Simulation summary

1. Sc2Fe3Al in R-3m: revTPSS net magnetization 0.62 μB per atom
2. digallium pentatelluride in P4/nnc: r²SCAN+rVV10 heat of formation -0.26 eV/atom
3. calcium dioxide in I4/mmm: r²SCAN+rVV10 heat of formation -2.15 eV/atom [experimental value: formation enthalpy = -157.5 kcal/mol (CaC2 type, 298 K)]
4. Sc3Rh4Al in P4/nmm: DFT (r2SCAN) shear modulus 73 GPa, Young's modulus of elasticity 192 GPa
5. HfVF6 in Fm-3m: PBE0 calculated minimum direct band gap 4.87 eV, density ρ 4.20 g/cm3
6. ScGaTi4Nb2O16 in P2, (100) surface: DFT (r2SCAN) surface energy σ 1.77 J/m²
7. GaGe4As in P3m1, temperature: 300: DFT (r2SCAN) lattice contribution to the thermal conductivity at room temperature, maximized over direction (Boltzmann equation, r2SCAN functional) 43.15 W/m-K, lattice contribution to the thermal conductivity at room temperature (directional average, single isotope per element, r2SCAN + BTE) 45.02 W/m-K, τ_4ph⁻¹/τ_tot⁻¹ for heat-carrying modes (r2SCAN-BTE, T = 300 K) 8.5 %, r2SCAN BTE mean free path Λ_50 at 50% thermal conductivity accumulation at room temperature 199.1 nm, κ_ph,a (300 K, r2SCAN BTE) 43.15 W/m-K, phonon thermal conductivity along b at room temperature from r²SCAN Boltzmann transport calculations 43.15 W/m-K
8. Sc2Zr2GeO6(BO3)2 in C2: hybrid DFT (HSE06) calculated minimum direct band gap 5.31 eV, bandgap calculated with spin–orbit coupling (SOC) 5.14 eV
9. BaAg4Cd(010) surface in Cmmm: DFT-PBEsol surface energy σ 0.73 J/m²
10. NbV4B6 in Cmmm: r²SCAN, from the optical spectrum ħω_p (Drude) 4.21 eV
11. ZnBiSb in P41212, temperature: 600, bands: hse06, carriers: electrons, doping: 19: strained cells' levels (r²SCAN, without spin-orbit coupling) deformation potential Ξ of the conduction band 1.3 eV
12. BAsO3 in Pna21: DFT (r2SCAN) ε_inf 2.51, lowest optical phonon frequency at Γ 46 cm⁻¹, highest phonon frequency at Γ with the non-analytical term correction 1414 cm⁻¹
13. BaSrMg2Zn2P4 in P-3m1: hybrid DFT (HSE06) calculated minimum direct band gap 2.08 eV
14. PdSiSe3 in C2/m: strained cells' stresses (r²SCAN+rVV10) longitudinal elastic modulus (AMSET input) 42 GPa
15. Li4Mg2GaAl in P-4m2: DFT (r2SCAN) resistivity ρ at 300 K 9.0 μΩ-cm
16. double perovskite strontium aluminum niobate, temperature: 300: Boltzmann equation in the hybrid HSE06 average lattice thermal conductivity at room temperature from the Boltzmann transport equation (HSE06) 9.38 W/m-K, HSE06 Boltzmann-transport lattice thermal conductivity κ_l along the poorest-conducting direction at room temperature 9.38 W/m-K, ratio of largest to smallest principal lattice thermal conductivity at room temperature from the phonon Boltzmann equation at the HSE06 level 1.00, HSE06-BTE average phonon linewidth normalized by frequency at room temperature 2.08 %, relative weight of the Wigner coherence term in κ_lat at room temperature (BTE with the HSE06 hybrid functional) 7.40 %
17. TlNpO4 in P21/c: DFT (r2SCAN) heat of formation -2.26 eV/atom
18. Fe3CoSi4(01-2) surface in P1: DFT (r2SCAN) surface energy σ 2.29 J/m²
19. tin(II) tungstate in I41/a: DFT (r2SCAN) V/N 14.4 A^3/atom [experimental value: SnWO4 (Pnna): volume = 13.65 Å³/atom (diffraction)]
20. LiGa2Ge2 in I-42d: DFT (r2SCAN) V/N 19.8 A^3/atom
21. NiPd(BO3)2 in R-3: r²SCAN+U calculated minimum direct band gap 1.98 eV
22. α-copper(II) orthovanadate in P-1: r²SCAN+U heat of formation -1.64 eV/atom
23. lead carbodiimide in R-3m: HSE06 with spin-orbit coupling HSE06 spin splitting at the conduction band minimum 0.000 meV, HSE06+SOC band gap 1.66 eV, spin splitting at the top of the valence band with the HSE06 hybrid functional 0.000 meV, HSE06 k-linear spin-splitting coefficient at the VBM 0.00 eV Å, CBM k-linear spin-splitting strength (HSE06+SOC) 0.00 eV Å, offset of the smallest direct gap above the band gap from the HSE06 hybrid functional with spin-orbit interaction 1.08 eV
24. PtSiS in P213: hybrid DFT (HSE06) calculated minimum direct band gap 2.23 eV, bandgap calculated with spin–orbit coupling (SOC) 1.98 eV
25. Ti2Mo3CrC6 in P3m1: DFT (r2SCAN) net magnetization 0.00 μB per atom
26. Ca3N2 in Ia-3, temperature: 300: Boltzmann equation in PET-MAD, on a structure that the potential relaxed and DFT didn't direction-averaged lattice thermal conductivity at room temperature from the phonon BTE with a machine-learning interatomic potential 5.48 W/m-K, highest principal lattice thermal conductivity at room temperature from the Peierls–Boltzmann equation with a machine-learned force field 5.48 W/m-K, lattice thermal conductivity along the least conductive direction at room temperature (BTE, machine-learned potential) 5.48 W/m-K, ratio of maximum to minimum directional lattice thermal conductivity at room temperature from the Boltzmann transport equation with a machine learning interatomic potential 1.00, isotropic average of κ_l at room temperature in the absence of isotopic disorder (MLFF-based Boltzmann transport calculation) 5.50 W/m-K, MLIP-predicted mean relative line width of the phonon modes at room temperature from the Peierls-Boltzmann equation 2.39 %
27. cobalt(IV) oxide(110) surface in Pnnm: DFT (r2SCAN) surface energy σ 1.21 J/m²
28. AgBiO2 in Pca21: hybrid DFT (HSE06) calculated energy band gap 2.03 eV
29. wurtzite gallium mononitride in P63mc: DFT (r2SCAN) bulk modulus K 197 GPa [experimental value: bulk modulus = 204 GPa (wurtzite)]
30. Cu9Cd3SnAs3S13 in R3: DFT (r2SCAN) density ρ 4.83 g/cm3, formation energy with respect to competing phases 49 meV atom⁻¹, cohesive energy per atom 3.43 eV/atom
31. CsGeSb in Pnma: DFT (r2SCAN) V/N 42.9 A^3/atom
32. Sb2Te2Se in P-3m1: r²SCAN+rVV10 V/N 31.5 A^3/atom [experimental value: Sb2Te2Se (R-3m): volume = 30.32 Å³/atom (302 K, diffraction)]